{"formula": "IrCoAl2", "sg": "P4/mmm", "case": "+3.6% uniaxial strain parallel to [001]", "xc": "DFT (r2SCAN)", "density of states within about 0.2 eV of the Fermi level [states/eV per atom]": 0.253, "mean Fermi velocity [10⁵ m/s]": 6.348, "spin polarisation near the Fermi level [%]": 41.47, "largest spin moment on one atom [μB]": 0.680}
{"formula": "RhCuAl2", "sg": "P2/m", "case": "at the lattice parameters of NiCuAl2", "xc": "DFT (PBEsol)", "mean distance to the nearest neighbour [Å]": 2.525, "mean distance from the Rh site to its 12 nearest neighbours [Å]": 2.621}
{"formula": "BaSeO4", "sg": "F-43m", "case": "at 10 GPa", "measured": "BaSeO4 (Pnma) at ambient pressure: volume 15.65 Å³/atom (diffraction)", "xc": "DFT (r2SCAN)", "volume [Å³/atom]": 15.9}
{"formula": "MgGaSe2I", "sg": "P2/m", "xc": "DFT (PBE)", "volume [Å³/atom]": 28.9}
{"formula": "Mo6PtAl", "sg": "Pm-3", "xc": "SevenNet-0 (machine-learned potential)", "shear modulus (Hill average) [GPa]": 85.76, "Young's modulus (Hill average) [GPa]": 231.4, "elastic constant C11 [GPa]": 465.8, "elastic constant C12 [GPa]": 151.2, "elastic constant C44 [GPa]": 55.73, "Poisson's ratio (Hill average)": 0.349}
{"formula": "ordered LaPd2Ga1.5Al1.5", "sg": "P6/mmm", "case": "+2% (10-10) biaxial strain", "xc": "DFT (PBEsol)", "volume [Å³/atom]": 18.5}
{"formula": "CoPtF4", "sg": "Cmmm", "xc": "LAK", "remark": "doubtful: the run may have ended in a false, metastable or unconverged electronic or spin state", "largest spin moment on one atom [μB]": 2.743}
{"formula": "PbCd3Se4", "sg": "Cm", "case": "+2.4% biaxial strain in the (100) plane", "xc": "HSE06@PBE", "calculated smallest direct gap [eV]": 2.196}